{"formula": "Ba2 Bi1 Nb1 O6", "sg": "P4/mmm", "case": "at 12 GPa", "xc": "PW91", "volume [Å³/atom]": 15.0}
{"formula": "Cd4 Lu5 Ni2", "sg": "Pbam", "xc": "GGA-PBE", "volume [Å³/atom]": 21.9}
{"formula": "Mo", "sg": "Fm-3m", "xc": "DFT-LDA", "volume [Å³/atom]": 15.2, "measured": "Mo (Im-3m): volume = 15.59 Å³/atom (diffraction)"}
{"formula": "Al2 As1 Ga2 P3", "sg": "Pm", "case": "-0.8% uniaxial strain along [100]", "xc": "GFN1-xTB (tight binding)", "volume [Å³/atom]": 21.9}
{"formula": "Be1 Ga2 O4", "sg": "P21/m", "xc": "GFN1-xTB (tight binding)", "volume [Å³/atom]": 11.8}
{"formula": "Hf1 Se8 Sn3", "sg": "I-42m", "case": "+0.75% biaxial strain in the (001) plane", "xc": "PET-OMAD-S (machine-learned potential)", "volume [Å³/atom]": 25.0}
{"formula": "ZnPb2WO5", "sg": "P3m1", "xc": "rev-vdW-DF2", "volume [Å³/atom]": 15.3}
{"formula": "Li1 Na1 S2", "sg": "P63/mmc", "case": "-3% biaxial strain in the (0001) plane", "xc": "PET-OMAD-S (machine-learned potential)", "volume [Å³/atom]": 18.2}